{"compound": "Sc2CF2", "space_group": "P-3m1", "method": "r2SCAN+rVV10", "V/N [Å^3/atom]": 12}
{"compound": "Th2N2Te", "space_group": "I4/mmm", "lab value": "volume = 21.81 Å³/atom (diffraction)", "method": "r2SCAN+rVV10", "V/N [Å^3/atom]": 22}
{"compound": "Li2SrNiCuN2", "space_group": "I-4m2", "method": "PBEsol", "V/N [Å^3/atom]": 13}
{"compound": "RbSiB3", "space_group": "R-3m", "method": "r2SCAN", "V/N [Å^3/atom]": 14}
{"compound": "RbAu", "space_group": "P63/mmc", "lab value": "RbAu (Pm-3m): volume = 34.41 Å³/atom (293 K, diffraction)", "method": "r2SCAN", "V/N [Å^3/atom]": 42}
{"compound": "antiperovskite Ca3SnO", "space_group": "Pm-3m", "lab value": "volume = 22.59 Å³/atom (diffraction)", "method": "r2SCAN+rVV10", "V/N [Å^3/atom]": 22}
{"compound": "Li4O(O2)", "space_group": "P63mc", "method": "r2SCAN", "V/N [Å^3/atom]": 8}
{"compound": "Fe3Sb2O4Br4", "space_group": "Cmce", "lab value": "volume = 21.85 Å³/atom (293 K, diffraction)", "method": "r2SCAN+U+rVV10", "V/N [Å^3/atom]": 22}
{"compound": "ScGe3As5", "space_group": "P3m1", "method": "r2SCAN+rVV10", "V/N [Å^3/atom]": 23}
{"compound": "pyroxmangite (MnSiO3)", "lab value": "volume = 11.60 Å³/atom (diffraction)", "method": "r2SCAN+U", "V/N [Å^3/atom]": 12}
{"compound": "BiCuVO6", "space_group": "P-1", "method": "r2SCAN+rVV10", "V/N [Å^3/atom]": 13}
{"compound": "Fe6GaGe", "space_group": "P4/mmm", "method": "r2SCAN", "V/N [Å^3/atom]": 12}
{"compound": "Ba3RuP3", "space_group": "P-1", "method": "r2SCAN", "V/N [Å^3/atom]": 30}
{"compound": "BiScIrO6", "space_group": "P21212", "method": "r2SCAN+rVV10", "V/N [Å^3/atom]": 13}
{"compound": "ScInN2", "space_group": "P4/mmm", "method": "r2SCAN", "V/N [Å^3/atom]": 12}
{"compound": "Sn2OS3", "space_group": "P-1", "method": "r2SCAN+rVV10", "V/N [Å^3/atom]": 21}
{"compound": "Sr2YMnO5", "space_group": "Cmcm", "method": "r2SCAN+U", "V/N [Å^3/atom]": 15}
{"compound": "V7CrGa4N4", "space_group": "P63mc", "method": "PBEsol", "V/N [Å^3/atom]": 11}
{"compound": "ZrMoGa3", "space_group": "C2/c", "method": "PBEsol", "V/N [Å^3/atom]": 16}
{"compound": "LaMgTiN3", "space_group": "C2/c", "method": "r2SCAN", "V/N [Å^3/atom]": 13}
{"compound": "Ga2TaO5", "space_group": "P21/c", "system": "without spin polarization", "method": "r2SCAN", "V/N [Å^3/atom]": 12}
{"compound": "Be17P7N3S2", "space_group": "P321", "method": "r2SCAN", "V/N [Å^3/atom]": 12}
{"compound": "Cu2Ni2O5", "space_group": "C2/m", "method": "r2SCAN+U", "V/N [Å^3/atom]": 10}
{"compound": "Li10MnO6", "space_group": "Pnma", "method": "r2SCAN+U", "V/N [Å^3/atom]": 9}